- (10$\bar{1}$0)-oriented GaBiTe$_2$ surface (R$\bar{3}$m, #166), 7.6 Å thin film: DFT (PBEsol) calculated lowest direct bandgap 0.482 eV
- CdBr$_2$ (R$\bar{3}$m, #166): DFT-LDA calculated lowest direct bandgap 2.824 eV
- Ti$_2$Pd$_2$GaBi (I$\bar{4}$2d, #122): HSE06 hybrid DFT calculated lowest direct bandgap 0.689 eV
- MgPb2SSe2 (P3m1): sX-LDA calculated lowest direct bandgap 0.897 eV
- (001)-oriented scheelite-type CaMoO$_4$ surface, 5.7 Å thin film: HSE06 hybrid DFT calculated lowest direct bandgap 5.115 eV [measured: bulk CaMoO4 (tetragonal scheelite, I41/a): band gap 3.79 eV (powder, UV-vis diffuse reflectance)]
- (100)-oriented YPdAs surface (Pnma, #62), 3.5 Å thin film: HSE06 hybrid DFT calculated lowest direct bandgap 0.427 eV
- (010)-oriented CsSnF$_2$Br surface (Cm, #8), 3.6 Å thin film: HSE06 hybrid DFT calculated lowest direct bandgap 3.961 eV
- CdIn$_2$GeAs$_4$ (I$\bar{4}$2m, #121): HSEsol calculated lowest direct bandgap 0.289 eV
- (010)-oriented ordered InAs$_{0.4}$Sb$_{0.6}$ surface (Imm2, #44), 11.2 Å thin film: HISS calculated lowest direct bandgap 1.156 eV [measured: bulk InAs0.4Sb0.6 (alloy, F-43m): optical gap 0.1 eV (298 K, approximate composition of gap minimum; may be raised by Moss-Burstein shift, optical absorption)]
- (001)-oriented Fr$_2$SnI$_4$ surface (I4/mmm, #139), 9.6 Å thin film: HISS+SOC calculated lowest direct bandgap 1.220 eV
- (001)-oriented K2NiF4-type K$_2$ZnF$_4$ surface, 13.0 Å thin film: HISS calculated lowest direct bandgap 8.376 eV
- (100)-oriented CsBi$_2$F$_7$ surface (Cmmm, #65), 3.6 Å thin film: DFT (PBEsol) calculated lowest direct bandgap 3.919 eV
- CoI$_3$ (R$\bar{3}$, #148): HSE12s+SOC calculated lowest direct bandgap 1.552 eV
- (110)-oriented Sr$_3$PbTe$_4$ surface (P4/mmm, #123), 13.1 Å thin film: HSE06 hybrid DFT calculated lowest direct bandgap 2.258 eV
- (001)-oriented TlIO$_4$ surface (I4$_1$/a, #88), 12.6 Å thin film: HISS calculated lowest direct bandgap 4.479 eV
- HgS (Pmmn, #59): HSE06 hybrid DFT calculated lowest direct bandgap 0.757 eV [measured: HgS (cinnabar (alpha), P3121): band gap 2.1 eV (direct)]
- (10$\bar{1}$1)-oriented RaAs$_2$O$_6$ surface (P$\bar{3}$1m, #162), 10.4 Å thin film: r2SCAN meta-GGA calculated lowest direct bandgap 3.622 eV
- Ti$_2$PdS$_6$ (P$\bar{1}$, #2), nanosheet, thickness 1 layer: HSE06+D3 calculated lowest direct bandgap 1.396 eV
- (100)-oriented BZrN$_2$Cl surface (I$\bar{4}$m2, #119), 5.9 Å thin film: DFT (PBEsol) calculated lowest direct bandgap 2.021 eV
- (11$\bar{2}$0)-oriented CsAuF$_6$ surface (R$\bar{3}$, #148), 4.0 Å thin film: optB88-vdW calculated lowest direct bandgap 2.268 eV
- (010)-oriented CsAuClF$_2$ surface (C2/m, #12), 9.8 Å thin film: HSEsol calculated lowest direct bandgap 2.430 eV
- NaTaBr6 (C2/m): rVV10 calculated lowest direct bandgap 1.780 eV
- LiZrRhPb (F$\bar{4}$3m, #216): HISS+SOC calculated lowest direct bandgap 2.148 eV
- NbAsO5 (P4/n), (100) surface, 9.9 Å film: HSE06 hybrid DFT calculated lowest direct bandgap 4.044 eV